Q: What does GGA-PBEsol give for TiNb2Al8 [C2/m] (remark: doubtful: it includes the strain energy of another functional's geometry)?
A: The formation energy referenced to the C2/m phases of Nb3Al8 and Ti3Al8 is 4.635 meV/atom.

Task: estimate the r2SCAN+D3(BJ) result for zinc-blende AlAs [F-43m].
Answer: V/N 22.6 A^3/atom
When it is measured, the volume is 22.67 Å³/atom (diffraction).

Task: estimate the GGA-PBE result for SnMgSe2 [P4/mmm].
Answer: ρ 5.046 g/cm3, mean nearest-neighbour (NN) spacing 2.914 angstrom, average nearest-neighbor distance around Sn (CN = 6) 2.915 angstrom and average nearest-neighbor distance around Mg (CN = 6) 2.915 angstrom

Q: What does GGA-PBEsol give for the (001) facet of MoTi2Si6 [C222] (6.5 Å film)?
A: The mean nearest-neighbour (NN) spacing is 2.550 angstrom, the vertical distance between the film's topmost and bottommost nuclei is 4.381 angstrom and the closest atom–atom distance is 2.538 angstrom.

Q: What does GGA-PBEsol give for titanium on the zirconium site in rock-salt ZrC (1 in 16)?
A: The ΔE_sub is 0.59 eV.

Q: What does r²SCAN give for cadmium on the aluminum site in AlLuO3 [R3c] (25% Cd)?
A: The cell spin magnetic moment is 0.999 Bohr magnetons and the highest spin moment of any atom is 0.110 Bohr magnetons.

Q: What does GGA-PBE give for NbTaK3SbO9 [Amm2] (remark: doubtful: it includes the strain energy of another functional's geometry)?
A: The formation energy referenced to the Cmmm phases of K3TaNb2O9 and K3TaSb2O9 is -14.21 meV/atom.

Q: What does LDA give for Hg3AuO2 [Pmma] (remark: doubtful: it includes the strain energy of another functional's geometry)?
A: The ΔEf is -0.21 eV atom⁻¹.

Q: What does HSE give for the (100) facet of GaIn2As3 [I-4m2] (8.4 Å film)?
A: The electron affinity (EA) is 3.69 eV.

Q: What does r²SCAN give for boron on the gallium site in GaInN2 [P3m1] (1 in 9)?
A: The calculated widest DOS gap near the Fermi level EF is 0.553 eV and the calculated energy gap between occupied and unoccupied states is 0.553 eV.
When In0.5Ga0.5N (alloy, wurtzite, P63mc) is measured, the band gap is 1.75 eV (film, 295 K, optical absorption).

Task: estimate the LDA result for CuInW2O8 [C2/c] (remark: doubtful).
Answer: average electron effective mass 1.39 m_0

Q: What does MACE-MPA-0 (machine-learned potential) give for Ta2LiNaO6 [R3]?
A: The B0 is 71 GPa.

Q: What does PBE+D3(BJ) give for an atomically thin sheet of 3R-MoS2 (4 layers) (remark: doubtful)?
A: The electron affinity (EA) is 4.22 eV.
Measurements on MoS2 (P63/mmc) find an electron affinity of 4 eV.

Q: What does r²SCAN give for a neutral vacant antimony site in Ga2InN2Sb [Cm] (30-atom cell)?
A: The electronic DOS in a window of about ±0.4 eV centered on the Fermi energy is 0.113 states/eV per atom.

Q: What does r²SCAN give for Al2WHf3C2 [P3m1]?
A: The length of lattice vector a is 3.190 angstrom and the c-axis length is 14.06 angstrom.

Task: estimate the rev-vdW-DF2 result for indium on the lead site in Bi2Pb2Te5 [P-3m1] (1 in 8).
Answer: ΔE_sub 0.24 eV

Q: What does r²SCAN give for the (11-20) facet of In2NP [R3m] (3.8 Å film)?
A: The electron affinity (EA) is 3.82 eV.

Q: What does LDA give for the (010) facet of CaSrH4 [Pmc2_1] (6.9 Å film)?
A: The electron affinity (EA) is 1.51 eV.

Task: estimate the GGA-PBEsol result for the (001) facet of rock-salt ErP (5.6 Å film) (remark: not the ground state).
Answer: net magnetization 1.38 μB per atom

Task: estimate the GGA-PBE result for Ga3AsSb2 [P3m1].
Answer: length of lattice vector a 4.293 angstrom and c-axis length 10.51 angstrom

Task: estimate the GGA-PBEsol result for the (10-11) surface of C [R-3] (13.4 Å film, hydrogen-capped).
Answer: ionisation energy 3.84 eV

Task: estimate the SevenNet-l3i5 (machine-learned potential) result for beta-Ag2Te.
Answer: ΔEf -0.06 eV atom⁻¹
When it is measured, the formation enthalpy is -36 kJ/mol (monoclinic, 298 K).

Task: estimate the GGA-PBEsol result for an atomically thin sheet of SnHfS4 [C2/m] (2 layers).
Answer: calculated band gap 0.21 eV

Task: estimate the GGA-PBEsol result for a neutral phosphorus antisite on the cobalt site in Co2SrP2 [I4/mmm] (25-atom cell).
Answer: average displacement of first-nearest-neighbor atoms away from the defect site 0.084 angstrom and maximum host-atom displacement 0.395 angstrom

Task: estimate the PBE+D3(BJ) result for VSSe [P6_3mc].
Answer: length of lattice vector a 3.208 angstrom and c-axis length 11.82 angstrom

Q: What does GGA-PBE give for SnSiC2 [Imm2]?
A: The V/N is 14.8 A^3/atom.

Q: What does GGA-PBEsol give for TiB [Pnma]?
A: The length of lattice vector a is 6.058 angstrom, the unit-cell edge length b is 3.034 angstrom and the c-axis length is 4.527 angstrom.
In the lab, it shows a = 6.12, b = 3.06, c = 4.56 Å (diffraction, on the paper's own axes).

Task: estimate the HSE03 result for the (11-20) facet of wurtzite BeSe [P6_3mc] (11.0 Å film).
Answer: calculated minimum vertical band gap 3.815 eV
Experiment gives bulk BeSe (zincblende, F-43m) a smallest direct gap of 5.5 eV (direct gap at zone centre).

Q: What does PBE+rVV10L give for the (110) facet of InAu [P4/mmm] (10.7 Å film)?
A: The electronic DOS in a window of about ±0.2 eV centered on the Fermi energy is 0.329 states/eV per atom.

Task: estimate the PET-OMat-S+D3(BJ) (machine-learned potential) result for Ca3NAs [Pm-3m].
Answer: B0 67 GPa

Task: estimate the GGA-PBEsol result for phosphorus on the sulfur site (5-fold site) in HgCuBa2S4 [P4/mmm] (1 in 16).
Answer: ΔE_sub 2.02 eV

Task: estimate the PBE+D3(BJ) result for a sheet of Hf4TiS10 [C2/m] (2 layers).
Answer: energy of cleavage 0.44 J m-2